Simulation summary

r²SCAN predicts that B1 F6 Na1 (space group #2) has a shear modulus of 8 GPa and a Young's modulus of 22 GPa.
PBEsol predicts that Au1 N1 Ti3 (space group #221) (remark: the magnetic order is undecided) has a largest atomic moment of 0.10 μB, a magnetisation of 0.08 T, a size of the spin polarisation at Fermi level of 34 % and a lead of parallel spins over the best other order of 1 meV per magnetic atom.
r2SCAN+rVV10 predicts that sodium metaborate (space group #4) has a bulk modulus of 69 GPa.
HSE06 predicts that Bi2 Cs2 Na1 Y1 (space group #115) has a calculated band gap of 1.56 eV.
r2SCAN+rVV10 gives Mg2 Rb1 S4 Y1 (space group #166) a density of 2.92 g/cm³ and a cohesive energy of 4.52 eV/atom.
r2SCAN+rVV10 gives Tl2PbSnS4 (space group Cc) a magnetic moment of 0.00 μB per atom.
r2SCAN with spin-orbit coupling gives Br1 Cl3 Pb2 (space group #31) a band gap with spin-orbit coupling in r2SCAN of 3.20 eV.
r2SCAN+rVV10 predicts that indium monochloride (space group #160) has a formation energy of -0.88 eV per atom. In the lab, InCl (α) shows a formation enthalpy of -186.19 kJ/mol (298 K).
r²SCAN gives Sr3CoO5 (space group P-3) a volume of 15.6 Å³ per atom.
r²SCAN predicts that C4 Hg1 N4 S4 Zn1 (space group #82) has a volume of 20.3 Å³ per atom. Experiment gives it a volume of 19.51 Å³/atom (293 K, diffraction).
r²SCAN gives BeAl2GeO6 (space group P21) a shear modulus of 149.8 GPa and a Young's modulus of 371 GPa.
r2SCAN+rVV10 predicts that KAgO2 (space group C2/m) has a bulk modulus of 53 GPa.
HSE06 predicts that KF (space group F-43m) has a calculated band gap of 7.03 eV. In the lab, KF (phase not stated) shows a band gap of 10.8 eV (single crystal, direct).
r2SCAN+rVV10 predicts that Be1 Cu2 Si1 Te4 (space group #82) has a volume of 24.7 Å³ per atom.
r²SCAN gives Cr1 K1 La1 O6 Os1 (space group #216) a largest atomic moment of 2.36 μB and a magnetisation of 0.58 T.
r²SCAN gives rhodium orthovanadate (space group #113) a formation energy of -1.84 eV per atom.
r²SCAN predicts that S1 Te3 Zn4 (space group #215) has an electronic permittivity of 7.31.
r2SCAN+U+rVV10 predicts that Cr1 F5 Li1 Rb2 (space group #139) has a density of 4.02 g/cm³ and an energy above competing phases of 65 meV/atom.
PBE gives Ba1 Cu2 O4 Sr1 (space group #139) a formation energy of -1.62 eV per atom.
PBE predicts that Cr3 Cs1 Te3 (space group #176) has a volume of 28.1 Å³ per atom.
r2SCANh gives SrCaZnN2 (space group I4mm) a magnetic moment of 0.00 μB per atom.
PBE predicts that Mn1 O6 Sn2 (space group #136) has a shear modulus of 92.2 GPa and a Young's modulus of 237 GPa.
r2SCAN+rVV10 predicts that Au3 Ba4 Cs1 Sb2 (space group #160) has a magnetic moment of 0.00 μB per atom.
HSE06 predicts that Br1 F4 Tl5 (space group #75) has a calculated band gap of 2.72 eV.